Relaxed structures from a DFT study of interstitial Au in TeO2 (P41212)

They can include metastable forms and reference structures, such as a clean host or a free molecule. Learned potentials proposed many of the starting structures, and made any amorphous part.

A periodic cell (AuO64Te32, charge +3), relaxed in r2SCAN with forces of up to 0.11 eV/Å left:
97
Lattice="0 9.6885 -7.7035 9.6885 0 -7.7035 -9.6885 0 -7.7035" pbc="T T T"
O -1.218 8.927 -20.698
O 1.247 7.976 -19.772
Te -0.088 9.415 -19.278
Te 4.709 9.548 -19.235
O -0.605 8.285 -17.873
O 4.157 8.382 -17.87
Te -2.291 7.065 -17.353
Te 2.527 7.106 -17.344
O -3.626 5.529 -16.857
O 1.219 5.543 -16.881
O -1.206 6.542 -15.89
O 3.657 6.536 -15.932
Te 0.119 4.967 -15.461
Te 0.14 0.172 -15.405
Te -4.724 4.989 -15.424
Te 0.25 9.66 -15.376
Te 4.832 4.942 -15.339
O -3.113 3.691 -14.977
O 1.803 3.664 -14.987
O -7.926 8.542 -14.909
O 1.848 8.488 -14.935
O -3.197 8.564 -14.865
O 6.573 8.563 -14.878
O 0.731 1.291 -14.012
O 0.741 6.047 -14.032
O -4.181 6.115 -14.002
O 5.455 6.105 -14.015
Te 2.381 2.523 -13.63
Te -2.609 2.573 -13.549
Te -7.37 7.399 -13.532
Te -2.608 7.406 -13.491
Te 2.361 7.411 -13.452
Te 7.101 7.386 -13.497
O -1.168 4.299 -13.173
O -6.207 4.182 -13.02
O 3.619 4.169 -13.038
O -6.026 9.013 -13.044
O -1.273 9.034 -12.999
O 3.584 9.015 -13.002
O 1.256 3.14 -12.186
O -3.673 3.188 -12.14
O 5.989 7.937 -12.076
O 1.158 7.97 -12.128
O 6.011 3.117 -12.034
O -3.658 7.944 -12.028
Te 0.146 4.706 -11.915
Te -5.108 4.721 -11.589
Te 4.689 4.694 -11.564
Te 4.695 9.518 -11.555
Te -0.136 9.63 -11.645
O 3.062 1.104 -11.077
O -6.676 5.965 -11.068
O 3.047 5.979 -11.072
O -1.91 0.951 -10.987
O 7.908 5.912 -11.047
O -1.757 6.106 -10.775
O -0.631 3.53 -10.566
O -5.534 3.526 -10.189
O 9.019 3.528 -10.163
O 4.123 3.55 -10.18
O 4.18 8.368 -10.158
O -0.627 8.451 -10.185
Au -2.298 4.384 -9.905
Te -7.168 2.241 -9.658
Te 2.558 2.249 -9.664
Te 2.553 7.133 -9.653
Te 7.414 2.291 -9.639
Te -2.402 1.874 -9.486
Te -2.204 7.518 -9.511
O -8.466 0.674 -9.154
O 1.25 0.639 -9.111
O -3.779 0.662 -9.065
O 6.109 0.658 -9.122
O -3.75 5.531 -9.12
O 1.245 5.54 -9.123
O -6.093 1.709 -8.174
O 8.511 1.744 -8.201
O 3.678 1.761 -8.23
O 3.651 6.6 -8.21
O -1.209 1.603 -8.123
O -1.205 6.781 -8.121
Te 4.964 0.168 -7.711
Te 0.175 5.018 -7.682
Te -4.873 0.067 -7.516
O -3.18 3.637 -7.207
O 1.625 3.642 -7.222
O 0.697 1.154 -6.269
O 5.516 1.306 -6.3
O 0.707 6.114 -6.256
O -4.276 1.263 -6.234
Te 2.248 2.546 -5.797
Te -2.581 2.584 -5.757
O -1.275 4.143 -5.313
O 1.107 3.039 -4.39
Te -0.161 4.672 -3.868
O -1.745 1.129 -3.34
O 3.071 1.091 -3.338

A periodic cell (AuO64Te32, charge -1), relaxed in r2SCAN with forces of up to 0.16 eV/Å left:
97
Lattice="0 9.6885 -7.7035 9.6885 0 -7.7035 -9.6885 0 -7.7035" pbc="T T T"
O -1.243 9.017 -20.691
O 1.148 7.913 -19.805
Te -0.133 9.551 -19.271
O -1.755 6.026 -18.752
O -0.686 8.428 -17.87
O 4.208 8.389 -17.874
Te -2.29 7.148 -17.333
Te 2.587 7.124 -17.276
O -3.561 5.529 -16.83
O 1.348 5.532 -16.679
O -1.127 6.628 -15.943
O 3.745 6.779 -15.818
Te 0.063 0.085 -15.413
Te -4.698 4.987 -15.423
Te 0.092 5.001 -15.366
Te 5.416 5.561 -15.394
O -3.095 3.684 -14.9
O -7.955 8.53 -14.933
O 1.73 8.499 -14.856
O -3.026 8.565 -14.898
O 1.541 3.634 -14.749
O 6.47 8.526 -14.746
O -4.152 6.176 -14.08
O 0.638 1.174 -13.997
O 0.587 6.122 -13.93
Te -2.532 2.539 -13.507
O 5.34 6.195 -13.485
Te -7.457 7.369 -13.536
Te -2.496 7.361 -13.506
Te 2.264 7.368 -13.453
Te 2.222 2.506 -13.416
Te 7.042 7.437 -13.31
O -6.137 4.181 -13.173
O -1.165 4.093 -13.068
O 3.677 8.877 -12.986
O -6.078 8.976 -12.998
O -1.263 8.972 -12.999
O 3.348 4.125 -12.765
O 5.959 3.136 -12.191
O -3.555 3.142 -12.063
O -3.622 7.881 -12.086
O 1.055 2.875 -11.978
O 1.179 7.962 -12.023
O 6.13 8.149 -11.828
Te -0.081 4.636 -11.621
Te -4.934 4.708 -11.565
Te -4.993 9.531 -11.573
Te -0.161 9.521 -11.568
Te 4.658 4.68 -11.539
Te 9.592 4.722 -11.496
Te 4.611 9.582 -11.507
O -1.553 6.111 -11.376
O -1.708 1.192 -11.096
O 3.141 1.119 -11.029
O 3.099 6.047 -11.029
O -6.559 5.929 -10.913
O -5.647 3.298 -10.547
O -0.795 3.67 -10.164
O -0.785 8.419 -10.183
O 4.18 3.527 -10.102
O 9.051 3.586 -10.104
O 4.105 8.447 -10.094
O -3.677 5.302 -9.926
Te -2.358 6.965 -9.891
Te -7.324 2.194 -9.825
Te -2.295 2.269 -9.662
Te 2.576 2.266 -9.612
Te 7.378 2.256 -9.618
Te 2.51 7.127 -9.616
O -3.566 0.581 -9.195
O 1.266 5.466 -9.179
O 1.323 0.641 -9.089
O 6.118 0.676 -9.066
O -1.257 6.361 -8.474
O -6.169 1.548 -8.443
O -1.139 1.729 -8.283
O 8.508 1.734 -8.199
O 3.7 1.775 -8.186
O 3.643 6.581 -8.21
Au -5.448 3.443 -7.85
Te 0.105 4.938 -7.786
Te -4.593 0.018 -7.719
Te 0.145 0.137 -7.69
Te 4.962 0.153 -7.655
O 1.702 3.63 -7.287
O -2.757 3.865 -7.201
O -4.134 1.343 -6.476
O 0.632 6.134 -6.405
O 0.623 1.244 -6.278
O 5.472 1.299 -6.25
Te -2.471 2.653 -5.813
Te 2.368 2.658 -5.814
O -1.213 4.186 -5.191
O 1.212 3.169 -4.37
O 2.806 0.965 -3.47
O -1.78 1.179 -3.349
O 1.115 0.617 -1.481

A periodic cell (AuO64Te32, atomic moments summing to 0.8 μB), relaxed in r2SCAN with forces of up to 0.11 eV/Å left:
97
Lattice="0 9.6885 -7.7035 9.6885 0 -7.7035 -9.6885 0 -7.7035" pbc="T T T"
O -1.215 9.046 -20.701
O 1.183 7.958 -19.768
Te -0.118 9.585 -19.267
O -1.718 6.027 -18.734
O 4.178 8.396 -17.911
O -0.676 8.462 -17.862
Te 2.588 7.117 -17.328
Te -2.265 7.169 -17.332
O -3.562 5.557 -16.822
O 1.346 5.532 -16.689
O -1.113 6.657 -15.933
O 3.787 6.729 -15.889
Te 0.058 0.081 -15.387
Te -4.689 4.995 -15.421
Te 0.104 5.023 -15.36
Te 5.348 5.474 -15.416
Te -4.568 9.672 -15.423
O -3.073 3.685 -14.942
O -7.974 8.53 -14.921
O -3.007 8.524 -14.888
O 1.767 8.517 -14.88
O 6.537 8.527 -14.829
O 1.555 3.667 -14.731
O 0.636 1.199 -13.997
O -4.142 6.121 -14.012
O 0.599 6.161 -13.937
O 5.383 6.271 -13.565
Te -2.529 2.556 -13.532
Te -2.495 7.346 -13.466
Te -7.436 7.399 -13.511
Te 2.284 7.373 -13.475
Te 2.201 2.523 -13.391
Te 7.091 7.473 -13.357
O -6.13 4.234 -13.142
O -1.229 4.153 -13.012
O -1.23 8.95 -12.972
O 3.701 8.888 -13.019
O -6.082 9.012 -13.021
O 3.375 4.126 -12.765
O 5.96 3.126 -12.182
O -3.641 3.138 -12.14
O -3.637 7.919 -12.085
O 1.03 2.921 -11.967
O 1.226 7.967 -12.034
O 6.159 8.18 -11.88
Te -5.033 4.62 -11.637
Te -0.122 4.667 -11.573
Te -4.983 9.545 -11.593
Te -0.112 9.529 -11.569
Te 4.661 4.683 -11.52
Te 9.586 4.725 -11.484
Te 4.632 9.579 -11.534
O -1.627 6.117 -11.248
O -1.706 1.214 -11.094
O 3.138 1.157 -11.046
O -6.613 5.919 -10.977
O 3.1 6.002 -10.987
O -5.687 3.251 -10.547
O -0.638 8.397 -10.158
O 4.214 3.532 -10.079
O 9.058 3.574 -10.099
O -0.795 3.68 -10.114
O 4.162 8.411 -10.132
Te -7.359 2.135 -9.835
Te -2.269 7.129 -9.786
Te -2.29 2.256 -9.636
Te 2.584 2.28 -9.618
Te 7.39 2.252 -9.623
O -3.582 5.499 -9.562
Te 2.545 7.145 -9.606
O -3.524 0.564 -9.179
O 1.31 0.65 -9.117
O 6.097 0.678 -9.118
O 1.241 5.538 -9.127
O -6.183 1.47 -8.472
O -1.129 1.719 -8.258
O -1.247 6.51 -8.312
O 8.481 1.722 -8.181
O 3.675 1.752 -8.18
O 3.668 6.603 -8.185
Au -5.481 3.339 -7.847
Te 0.169 0.125 -7.711
Te 4.98 0.142 -7.684
Te 0.098 5.004 -7.733
O 1.706 3.663 -7.252
O -2.795 3.852 -7.199
O -4.129 1.317 -6.479
O 0.68 1.263 -6.3
O 5.52 1.285 -6.295
O 0.644 6.14 -6.317
Te 2.294 2.587 -5.835
Te -2.472 2.653 -5.8
O -1.22 4.183 -5.185
O 1.202 3.129 -4.379
O 2.777 0.913 -3.483
O -1.738 1.141 -3.326
O 1.087 0.604 -1.48

A periodic cell (AuO64Te32, charge +2, atomic moments summing to 0.9 μB), relaxed in r2SCAN with forces of up to 0.12 eV/Å left:
97
Lattice="0 9.6885 -7.7035 9.6885 0 -7.7035 -9.6885 0 -7.7035" pbc="T T T"
O -1.166 8.838 -20.673
O 1.282 7.65 -19.795
Te 0.089 9.089 -19.331
O -0.541 8.19 -17.837
O 4.189 8.359 -17.821
Te -2.306 7.018 -17.323
Te 2.566 7.077 -17.316
O -3.655 5.525 -16.848
O 1.237 5.527 -16.822
O -1.237 6.478 -15.869
O 3.651 6.589 -15.851
Te 0.157 0.166 -15.409
Te -4.732 4.97 -15.396
Te 0.164 4.964 -15.379
Te 4.938 4.996 -15.407
O -3.114 3.702 -14.934
O 1.844 3.716 -14.924
O -7.898 8.483 -14.902
O -3.163 8.547 -14.893
O 6.621 8.474 -14.885
O 1.751 8.575 -14.881
O 0.768 1.27 -14.009
O -4.197 6.113 -14.004
O 5.461 6.1 -13.965
O 0.695 6.154 -14.017
Te 2.43 2.575 -13.554
Te -7.276 7.265 -13.64
Te -2.583 2.599 -13.509
Te 7.087 7.285 -13.488
Te -2.598 7.422 -13.491
Te 2.298 7.425 -13.479
O -6.102 4.147 -12.96
O 3.652 4.162 -13.006
O -1.252 4.371 -13.025
O -6.134 8.955 -12.952
O -1.266 8.998 -12.969
O 3.614 9.019 -12.969
O -3.669 3.1 -12.072
O 1.328 3.216 -12.121
O -3.712 7.942 -12.069
O 1.169 7.947 -12.063
O 6.037 7.914 -12.063
O 6.035 3.107 -12.017
Te -0.28 5.108 -11.601
Te -4.981 4.679 -11.534
Te 4.741 4.687 -11.546
Te -4.997 9.499 -11.531
Te -0.159 9.547 -11.543
Te 4.727 9.513 -11.534
Au -0.15 2.019 -11.391
O -6.558 1.112 -11.014
O 3.066 1.093 -11
O -6.573 5.906 -10.976
O 7.896 5.878 -11.027
O 3.112 5.972 -11.046
O -1.87 6.113 -11.048
O -1.837 1.105 -10.717
O -0.719 3.796 -10.284
O -5.453 3.511 -10.122
O 4.208 3.537 -10.147
O 9.036 3.492 -10.142
O -0.676 8.398 -10.129
O 4.203 8.368 -10.126
Te 2.567 7.122 -9.666
Te -7.115 2.266 -9.634
Te 2.631 2.28 -9.6
Te 7.416 2.256 -9.621
Te -2.32 7.22 -9.531
Te -2.557 2.227 -9.352
O 1.261 5.514 -9.164
O 6.144 0.624 -9.103
O -8.425 0.674 -9.134
O 1.229 0.738 -9.051
O -3.596 5.578 -9.073
O -3.697 0.671 -9.032
O -6.04 1.732 -8.165
O 3.747 1.734 -8.182
O 8.526 1.723 -8.177
O -1.161 6.582 -8.211
O 3.631 6.579 -8.183
O -1.278 1.809 -8.051
Te 5.024 0.127 -7.683
Te 0.178 4.946 -7.74
Te -4.812 0.095 -7.579
Te 0.154 0.133 -7.644
O 1.758 3.654 -7.21
O -3.156 3.647 -7.149
O 5.625 1.252 -6.278
O 0.758 6.069 -6.343
O -4.235 1.237 -6.22
O 0.657 1.266 -6.228
Te 2.288 2.541 -5.771
Te -2.552 2.545 -5.736
O -1.233 4.11 -5.292
O 1.184 3.076 -4.342
Te -0.133 4.634 -3.844
O -1.764 1.116 -3.326

A periodic cell (AuO64Te32, charge -3), relaxed in r2SCAN:
97
Lattice="0 9.6885 -7.7035 9.6885 0 -7.7035 -9.6885 0 -7.7035" pbc="T T T"
O -1.256 9.011 -20.717
O 1.152 7.96 -19.799
Te -0.173 9.588 -19.308
O -1.77 6.089 -18.739
O 4.162 8.41 -17.857
O -0.71 8.483 -17.882
Te -2.335 7.227 -17.334
Te 2.545 7.174 -17.324
O -3.576 5.558 -16.837
O 1.354 5.537 -16.689
O -1.128 6.657 -15.993
O 3.713 6.768 -15.869
Te -4.739 4.984 -15.472
Te 0.065 5.044 -15.392
Te 5.276 5.515 -15.406
O -3.07 3.658 -14.972
O -3.132 8.411 -14.899
O 1.639 8.467 -14.934
O -7.907 8.566 -14.896
O 1.525 3.72 -14.674
O 6.414 8.524 -14.742
O 0.604 1.205 -13.986
O -4.198 6.057 -14.04
O 0.503 6.165 -13.954
Te -2.563 2.571 -13.523
O 5.236 6.173 -13.497
Te -7.419 7.41 -13.507
Te -2.53 7.37 -13.515
Te 2.249 7.415 -13.496
Te 2.173 2.504 -13.407
Te 6.983 7.41 -13.311
O -6.182 4.253 -13.138
O 3.573 8.905 -13.128
O -1.247 4.149 -13.043
O -6.09 9.021 -12.965
O -1.279 8.961 -12.96
O 3.493 4.035 -12.825
O -3.673 3.201 -12.156
O -3.695 7.865 -12.074
O 1.029 2.951 -11.958
O 6.092 3.187 -11.987
O 1.188 7.995 -12.035
O 6.139 8.107 -11.827
Te -4.971 4.803 -11.709
Te -0.104 4.714 -11.638
Te -4.932 9.512 -11.572
Te -0.153 9.553 -11.562
Te 4.651 4.728 -11.53
Te 9.549 4.806 -11.542
O -1.497 6.234 -11.301
O -1.735 1.247 -11.077
O 3.165 1.187 -11.06
O 2.949 5.912 -11.071
O -6.618 6.029 -11.004
O -5.609 3.533 -10.503
O 3.959 8.272 -10.37
O 8.993 3.625 -10.193
O -0.838 3.783 -10.189
O 4.156 3.581 -10.078
O -0.652 8.54 -10.089
O -3.616 5.391 -9.892
Te -6.996 2.234 -9.766
Te -2.399 6.961 -9.811
Te 2.46 7.085 -9.679
O -5.537 1.01 -9.635
Te -2.249 2.314 -9.596
Te 2.571 2.285 -9.641
Te 7.385 2.286 -9.619
O 1.192 5.45 -9.185
O 1.372 0.586 -9.135
O -8.28 0.684 -9.027
O 6.156 0.685 -9.029
O -3.13 0.657 -8.788
O -0.859 1.943 -8.369
O -1.278 6.407 -8.39
O 8.615 1.75 -8.286
O 3.629 6.544 -8.285
O 3.692 1.786 -8.217
Te -9.544 0.116 -7.76
Te 0.133 0.197 -7.762
Te 4.954 0.159 -7.658
Au -5.377 2.973 -7.657
Te 0.084 4.955 -7.748
Te -4.641 0.44 -7.634
O 1.697 3.693 -7.296
O -3.026 3.582 -7.109
O 0.672 6.168 -6.405
O 0.695 1.243 -6.32
O 5.453 1.33 -6.274
O -3.796 1.083 -5.973
Te 2.294 2.655 -5.831
Te -2.425 2.579 -5.641
O -1.267 4.36 -5.262
O 1.117 3.233 -4.465
Te 4.383 0.007 -3.826
O 2.692 1.131 -3.793
O -1.81 1.179 -3.35

A periodic cell (AuO64Te32, charge -2, atomic moments summing to 0.7 μB), relaxed in r2SCAN with forces of up to 0.12 eV/Å left:
97
Lattice="0 9.6885 -7.7035 9.6885 0 -7.7035 -9.6885 0 -7.7035" pbc="T T T"
O -1.229 9.027 -20.748
O 1.171 7.966 -19.788
Te -0.149 9.584 -19.323
O -1.739 6.056 -18.742
O 4.16 8.4 -17.86
O -0.698 8.48 -17.898
Te -2.313 7.208 -17.364
Te 2.553 7.153 -17.331
O -3.562 5.548 -16.824
O 1.344 5.537 -16.688
O -1.129 6.685 -15.985
O 3.738 6.7 -15.893
Te -4.715 4.969 -15.457
Te 0.062 5.059 -15.376
Te 5.21 5.36 -15.433
O -3.073 3.647 -14.973
O 1.669 8.462 -14.953
O -3.166 8.379 -14.862
O -7.906 8.542 -14.898
O 6.462 8.468 -14.824
O 1.518 3.761 -14.647
O 0.624 1.217 -14.008
O -4.19 6.023 -13.993
O 0.494 6.19 -13.944
O 5.329 6.181 -13.606
Te -2.565 2.566 -13.514
Te -2.536 7.331 -13.454
Te -7.411 7.399 -13.5
Te 2.265 7.407 -13.505
Te 2.145 2.527 -13.384
Te 7.05 7.403 -13.356
O -6.195 4.253 -13.095
O 3.604 8.877 -13.146
O -1.301 4.189 -13.002
O -1.27 8.931 -12.953
O -6.072 9.012 -12.976
O 3.517 4.051 -12.835
O -3.727 3.147 -12.167
O -3.696 7.866 -12.053
O 6.092 3.151 -12.003
O 1.214 7.99 -12.041
O 0.989 3.003 -11.935
O 6.178 8.08 -11.878
Te -5.01 4.76 -11.698
Te -0.147 4.728 -11.6
Te -4.946 9.522 -11.563
Te -0.128 9.546 -11.578
Te 4.659 4.713 -11.515
Te 9.565 4.762 -11.544
Te 4.42 9.673 -11.547
O -1.611 6.219 -11.245
O -1.717 1.246 -11.082
O 3.15 1.177 -11.064
O 2.97 5.864 -11.034
O -6.629 6.012 -11.027
O -5.591 3.549 -10.409
O 4.018 8.224 -10.399
O 9.005 3.594 -10.188
O 4.194 3.556 -10.078
O -0.88 3.796 -10.147
O -0.608 8.502 -10.102
Te -6.995 2.165 -9.766
Te -2.333 7.127 -9.754
Te 2.506 7.086 -9.671
O -5.516 0.964 -9.649
Te -2.244 2.279 -9.59
Te 2.583 2.275 -9.633
Te 7.399 2.269 -9.628
O -3.637 5.568 -9.623
O 1.179 5.481 -9.155
O -8.299 0.633 -9.067
O 1.367 0.588 -9.15
O 6.147 0.666 -9.071
O -3.096 0.571 -8.804
O 8.606 1.72 -8.286
O -0.866 1.918 -8.345
O -1.287 6.503 -8.315
O 3.656 6.55 -8.262
O 3.687 1.751 -8.212
Te -9.535 0.098 -7.755
Te 0.147 0.168 -7.775
Te 4.981 0.119 -7.68
Te 0.081 4.972 -7.725
Te -4.542 0.24 -7.614
Au -5.485 2.772 -7.599
O 1.668 3.683 -7.278
O -3.055 3.556 -7.127
O 0.677 6.148 -6.352
O 0.706 1.215 -6.316
O 5.509 1.278 -6.3
O -3.815 1.052 -6.007
Te 2.262 2.6 -5.838
Te -2.415 2.579 -5.653
O -1.27 4.323 -5.266
O 1.096 3.167 -4.464
O 2.725 1.1 -3.829
O -1.781 1.153 -3.354

A periodic cell (AuO32Te16, charge +3), relaxed in r2SCAN with forces of up to 0.21 eV/Å left:
49
Lattice="-9.6885 0 0 0 -9.6885 0 -4.8443 -4.8443 7.7035" pbc="T T T"
Te -9.415 -9.593 0.047
Te -4.696 -9.475 0.038
Te -9.515 -4.653 0.01
O -7.85 -1.271 0.507
O -3.075 -1.003 0.477
O -7.93 -5.924 0.555
O -3.879 -3.827 0.799
O -8.84 -8.466 1.431
O -9.086 -3.519 1.464
O -4.192 -8.392 1.55
Au -2.47 -4.881 1.717
Te -7.328 -7.06 1.936
Te -7.408 -2.339 2.005
Te -2.453 -1.981 1.959
O -11.022 -10.149 2.443
O -6.225 -10.352 2.481
Te -2.542 -7.534 2.453
O -6.069 -5.43 2.465
O -10.784 -5.902 2.762
O -3.786 -11.462 3.249
O -8.564 -11.434 3.44
O -8.392 -6.602 3.449
O -3.814 -6.808 3.645
Te -9.632 -9.756 3.838
Te -5.136 -9.828 3.905
Te -4.975 -5.027 3.911
Te -9.633 -5.013 4.045
O -6.557 -8.434 4.303
O -11.515 -8.306 4.256
O -11.299 -3.691 4.357
O -6.626 -3.582 4.383
O -10.471 -10.752 5.195
O -5.754 -10.907 5.369
O -5.622 -5.997 5.38
O -10.188 -6.043 5.504
Te -11.977 -12.345 5.768
O -8.708 -8.954 5.763
Te -7.156 -7.365 5.755
Te -12.033 -7.314 5.887
Te -6.995 -12.343 5.966
O -13.289 -8.885 6.258
O -13.137 -4.259 6.293
O -8.368 -4.049 6.295
O -7.971 -11.176 6.993
O -6.086 -8.041 7.147
O -10.78 -12.721 7.178
Te -9.668 -9.731 7.22
O -10.897 -8.113 7.151
O -5.827 -12.836 7.291

A periodic cell (AuO32Te16, charge +3), relaxed in r2SCAN with forces of up to 0.18 eV/Å left:
49
Lattice="-9.6885 0 0 0 -9.6885 0 -4.8443 -4.8443 7.7035" pbc="T T T"
O -7.772 -6.162 0.464
O -3.206 -5.859 0.731
O -2.806 -1.813 0.776
O -8.46 -1.414 0.773
Au -0.806 -1.809 0.922
O -4.067 -8.534 1.404
O -9.07 -8.307 1.375
O -4.641 -3.609 1.448
O -8.846 -3.888 1.486
Te -7.37 -7.243 2.007
Te -2.568 -7.119 1.974
Te -7.374 -2.417 2.009
Te -3.018 -3.024 2.268
O -6.228 -10.357 2.365
O -6.166 -5.66 2.497
O -10.97 -5.554 2.526
O -10.879 -10.463 2.583
O -8.548 -6.71 3.386
O -3.709 -6.735 3.44
O -8.452 -11.617 3.487
O -3.87 -11.604 3.494
Te -9.646 -9.787 3.85
Te -5.055 -9.847 3.758
Te -9.74 -5.068 3.859
Te -5.008 -5.119 3.865
O -11.253 -8.525 4.259
O -6.565 -8.437 4.338
O -6.507 -3.629 4.302
O -11.242 -3.541 4.337
O -5.722 -10.822 5.214
O -10.154 -10.818 5.347
O -10.388 -6.071 5.321
O -5.559 -6.047 5.369
Te -7.195 -12.163 5.623
Te -11.787 -12.119 5.729
Te -11.92 -7.495 5.701
Te -7.129 -7.43 5.815
O -13.083 -9.216 6.23
O -13.088 -3.977 6.225
O -8.301 -9.034 6.41
O -8.173 -4.287 6.359
O -10.638 -12.79 7.131
O -5.949 -12.468 7.1
O -10.792 -7.993 7.114
O -5.728 -7.963 7.092
Te -4.764 -13.943 7.466
Te -9.521 -14.322 7.609
Te -9.647 -9.64 7.601
Te -14.134 -9.794 7.681

A periodic cell (AuO32Te16, charge +3), relaxed in r2SCAN with forces of up to 0.21 eV/Å left:
49
Lattice="-9.6885 0 0 0 -9.6885 0 -4.8443 -4.8443 7.7035" pbc="T T T"
Te -9.457 -9.649 0.048
Te -4.757 -9.571 0.042
Te -4.874 -4.737 0.078
Te -9.579 -4.65 0.179
O -3.183 -5.995 0.403
O -3.313 -1.331 0.431
O -8.045 -6.017 0.512
O -7.794 -1.2 0.465
O -8.926 -8.506 1.423
O -4.106 -8.468 1.421
O -4.27 -3.646 1.475
O -8.965 -3.526 1.56
Te -2.61 -7.081 1.81
Te -2.597 -2.374 1.821
Te -7.375 -7.135 1.884
Te -7.282 -2.274 1.945
O -1.476 -10.297 2.174
O -10.885 -5.52 2.332
O -6.055 -5.511 2.303
O -5.98 -10.399 2.449
O -3.67 -6.51 3.241
O -8.426 -11.2 3.252
O -3.603 -11.536 3.353
O -8.431 -6.664 3.355
Te -10.466 -9.232 3.533
Te -4.944 -5.013 3.752
Te -4.829 -10.062 3.912
Te -9.842 -5.125 3.859
O -12.054 -8.668 4.415
O -6.668 -3.984 4.404
O -11.392 -3.788 4.415
O -6.606 -8.759 4.695
Au -8.236 -9.972 4.851
O -10.206 -10.55 4.96
O -10.461 -6.452 5.054
O -5.377 -6.317 5.117
O -5.413 -11.262 5.232
Te -7.073 -12.531 5.83
Te -12.011 -12.381 5.794
Te -12.183 -7.374 5.904
Te -6.997 -7.19 5.855
O -8.457 -4.289 6.303
O -13.236 -4.149 6.295
O -13.388 -8.919 6.423
O -8.454 -8.849 6.463
O -10.783 -12.703 7.178
O -10.948 -7.999 7.194
O -6.013 -12.989 7.306
O -6.013 -7.715 7.354

A periodic cell (AuO32Te16, charge +1), relaxed in r2SCAN with forces of up to 0.24 eV/Å left:
49
Lattice="-9.6885 0 0 0 -9.6885 0 -4.8443 -4.8443 7.7035" pbc="T T T"
Te -4.705 -9.476 0.011
Te -4.8 -4.714 0.056
O -3.085 -6.008 0.42
O -8.021 -5.896 0.463
O -3.169 -1.246 0.542
O -7.921 -1.082 0.46
O -9.004 -8.364 1.382
O -4.012 -8.426 1.398
O -4.125 -3.635 1.419
O -9.097 -3.49 1.386
Te -2.467 -2.416 1.842
Te -2.457 -7.071 1.855
Te -7.503 -7.046 1.88
Te -7.473 -2.264 1.863
O -10.983 -5.409 2.437
O -5.982 -10.472 2.453
O -11.106 -10.39 2.514
O -6.242 -5.29 2.474
O -8.585 -11.337 3.249
O -3.621 -6.47 3.23
O -8.627 -6.585 3.304
O -3.641 -2.144 3.355
Te -4.68 -10.222 3.782
Te -9.872 -9.816 3.825
Au -5.182 -7.647 3.834
Te -9.826 -4.962 3.869
Te -5.217 -4.617 3.923
O -6.77 -3.467 4.301
O -11.493 -8.544 4.415
O -11.363 -3.702 4.468
O -6.831 -8.521 4.611
O -5.457 -11.024 5.294
O -10.274 -10.94 5.293
O -10.308 -6.136 5.277
O -5.673 -5.682 5.42
Te -11.915 -12.211 5.815
Te -7.204 -12.116 5.849
Te -11.966 -7.363 5.793
Te -7.42 -7.347 5.97
O -13.366 -8.881 6.282
O -8.567 -8.925 6.343
O -8.434 -4.071 6.291
O -13.261 -4.038 6.294
O -6.056 -12.754 7.199
O -10.832 -12.719 7.287
O -10.924 -7.958 7.263
O -6.156 -7.825 7.29
Te -14.396 -14.345 7.655
Te -14.456 -9.475 7.677

A periodic cell (AuO32Te16, charge -1), relaxed in r2SCAN with forces of up to 0.31 eV/Å left:
49
Lattice="-9.6885 0 0 0 -9.6885 0 -4.8443 -4.8443 7.7035" pbc="T T T"
Te -4.604 -9.552 0.01
Te -9.563 -4.841 0.024
O -8.008 -1.247 0.241
Te -4.796 -4.76 0.262
O -3.031 -1.2 0.418
O -7.805 -6.037 0.482
O -3.004 -5.963 0.541
O -8.835 -8.49 1.393
O -4.016 -8.387 1.38
O -8.93 -3.548 1.355
O -4.122 -3.531 1.485
Te -7.442 -2.271 1.736
Te -7.334 -7.205 1.87
Te -2.438 -7.121 1.942
Te -2.425 -2.233 1.877
O -6.253 -10.078 1.986
O -10.908 -10.293 2.32
O -10.826 -5.52 2.498
O -6.023 -5.221 2.483
O -8.573 -11.379 3.139
O -3.518 -11.37 3.279
O -8.428 -6.673 3.299
O -3.54 -6.387 3.265
Te -5.446 -10.176 3.774
Te -9.76 -9.87 3.783
Te -9.737 -5.053 3.949
Te -4.941 -4.539 3.871
Au -5.019 -7.725 4.251
O -7.332 -9.47 4.504
O -11.476 -8.692 4.471
O -11.36 -3.84 4.495
O -6.463 -3.399 4.508
O -10.207 -11.096 5.151
O -5.354 -5.799 5.207
O -10.226 -6.292 5.28
Te -7.246 -7.925 5.676
Te -11.846 -12.213 5.759
Te -11.962 -7.518 5.831
Te -7.088 -12.081 6.035
O -5.491 -10.886 5.978
O -13.362 -13.619 6.292
O -8.416 -4.121 6.256
O -13.285 -9.039 6.359
O -8.715 -8.997 6.44
O -10.83 -12.778 7.243
O -6.159 -8.251 7.207
O -10.968 -8.031 7.376
O -6.168 -12.896 7.484
Te -14.386 -14.394 7.65

A periodic cell (AuO32Te16, charge -3), relaxed in r2SCAN with forces of up to 0.23 eV/Å left:
49
Lattice="-9.6885 0 0 0 -9.6885 0 -4.8443 -4.8443 7.7035" pbc="T T T"
Te -9.54 -9.482 0.004
O -3.031 -6.002 0.031
Te -9.441 -4.776 0.12
Te -4.374 -9.373 0.346
O -3.017 -1.544 0.325
O -7.87 -1.081 0.534
O -7.758 -5.909 0.629
O -8.915 -8.347 1.33
O -4.192 -3.779 1.258
O -8.86 -3.474 1.366
O -4.8 -7.454 1.453
Te -2.659 -2.639 1.843
Au -2.196 -8.863 1.903
Te -7.272 -2.208 1.901
Te -7.241 -7.127 2.005
Te -3.149 -6.546 2.032
O -10.627 -5.332 2.29
O -10.857 -10.67 2.549
O -6.115 -10.191 2.503
O -6.213 -5.572 2.79
O -3.8 -11.586 3.124
O -8.395 -11.433 3.339
O -8.515 -6.677 3.368
Te -9.675 -5.033 3.847
Te -9.756 -9.859 3.869
Te -4.936 -9.734 3.909
O -3.844 -6.846 4.101
Te -4.952 -5.084 4.133
O -11.407 -3.749 4.295
O -6.413 -8.391 4.417
O -6.43 -3.62 4.45
O -11.418 -8.765 4.589
O -10.403 -6.205 5.116
O -10.213 -11.077 5.26
O -5.43 -10.853 5.3
Te -11.939 -12.304 5.694
O -5.742 -5.922 5.662
Te -7.119 -12.206 5.837
Te -11.972 -7.429 5.808
Te -7.177 -7.412 5.897
O -8.588 -9.023 6.023
O -13.32 -4.218 6.187
O -13.288 -8.993 6.344
O -8.353 -4.065 6.371
O -10.96 -12.877 7.12
O -5.862 -12.707 7.149
O -6.127 -8.207 7.238
O -10.801 -8.025 7.224
Te -9.607 -9.7 7.478
